Calculated properties

Ir4 Mn1(001) (space group I4/m), t_film = 5.7 Å by HSEsol (remark: not the ground state) -> theoretical band gap 0.00 eV
Co2 Ge1 Mn2 Si1(11-20) (space group P-6m2), t_film = 7.9 Å by HSE06 hybrid DFT -> theoretical band gap 0.00 eV
Ga1 Hf1 V1(100) (space group P4/nmm), t_film = 7.4 Å by DFT-LDA -> theoretical band gap 0.00 eV
As2 La1 Pt2 Sr1(11-20) (space group P-3m1), t_film = 4.3 Å by HSE06 hybrid DFT -> theoretical band gap 0.00 eV
Au8 Sb1, (110) thin film, t ≈ 13 Å, outermost Au atoms replaced with Pd by HSE06 hybrid DFT -> theoretical band gap 0.00 eV
NaNiO2 (space group Pmmn), (100) surface, 7.0 Å film by r2SCAN meta-GGA -> theoretical band gap 0.00 eV
Cs2La2Bi2Se (space group I4/mmm) by HSE06 hybrid DFT -> theoretical band gap 0.00 eV
CsCaBr3 (space group Cmcm), (100) surface, 8.6 Å film by HSE06 hybrid DFT -> theoretical band gap 4.55 eV
ScCuGe (space group P-62m) by HISS -> theoretical band gap 0.00 eV
MgPd2Zn (space group P4/mmm), (110) surface, 8.3 Å film by DFT-LDA -> theoretical band gap 0.00 eV
Ge2 Hf2 Pd1 Pt1 (space group Cm) by HSE06 hybrid DFT -> theoretical band gap 1.17 eV
Ag3 La1 Zn2 (space group P6_3/mmc) by GGA-PBEsol -> theoretical band gap 0.00 eV
In1 N3 Sc1 Y1(100) (space group P4/nmm), t_film = 9.9 Å by r2SCAN meta-GGA -> theoretical band gap 0.76 eV
As1 Cd1 Cs1, (100) thin film, thickness: approx. 9 Å, indexing: ordered cell by GGA-PBEsol -> theoretical band gap 0.38 eV
hafnium germanate (space group I4_1/amd) by HSE06 hybrid DFT -> theoretical band gap 6.29 eV
Ga2 Hf1 Zr1(110) (space group I4_1md), t_film = 8.1 Å by HSE06 hybrid DFT -> theoretical band gap 0.00 eV
Ca2 Pd2 Sr1(100) (space group P4/mbm), t_film = 3.9 Å by r2SCAN+SOC -> theoretical band gap 0.00 eV
Cd3 Hg2 S5(100) (space group Imm2), t_film = 8.3 Å by HSE06 hybrid DFT -> theoretical band gap 2.16 eV
Br2 Cl4 Hf1 Tl2 (space group C2/m) by HSE06 hybrid DFT -> theoretical band gap 4.37 eV
Al1 Ca1 Cu2 (space group R-3m) by GGA-PBEsol -> theoretical band gap 0.00 eV
S1 Sc4(10-11) (space group R-3m), t_film = 8.8 Å by HSE12s -> theoretical band gap 0.00 eV
Ca2 Cu1 Fe1 O3 S1(100) (space group P4/nmm), t_film = 9.4 Å by GGA-PBEsol -> theoretical band gap 0.00 eV
Nb5 Ta2(110) (space group I4/mmm), t_film = 11.6 Å by HSE06 hybrid DFT -> theoretical band gap 0.00 eV
SrPbBaBN3 (space group I4/mmm) by HSE06 hybrid DFT -> theoretical band gap 0.87 eV
Ge1 Ir1 Se1 (space group P2_1) by HSE06 hybrid DFT -> theoretical band gap 1.35 eV
Br1 F3 Rb1 Sb1(010) (space group P-1), t_film = 13.6 Å by HISS -> theoretical band gap 5.34 eV
Co1 Ge2 In3 Sc3(10-10) (space group P-62m), t_film = 12.1 Å by GGA-PBEsol -> theoretical band gap 0.00 eV
nickel disulfide(100) (space group Pnnm), t_film = 9.0 Å by SOGGA -> theoretical band gap 0.00 eV; vs experiment: bulk NiS2 (Pa-3): band gap = 0.27 eV
TiNb2Ga4 (space group I4/mmm) by GGA-PBEsol -> theoretical band gap 0.00 eV
Co5 Ni2(001) (space group C2/m), t_film = 16.2 Å by HSE06 hybrid DFT -> theoretical band gap 0.00 eV
Ca1 S1 Se3 Sr5 Te2 (space group Cm) by SG4 -> theoretical band gap 1.61 eV
ferroelectric lithium tantalate by r2SCAN50 -> theoretical band gap 8.82 eV; vs experiment: band gap = 4.5 eV (UV absorption edge)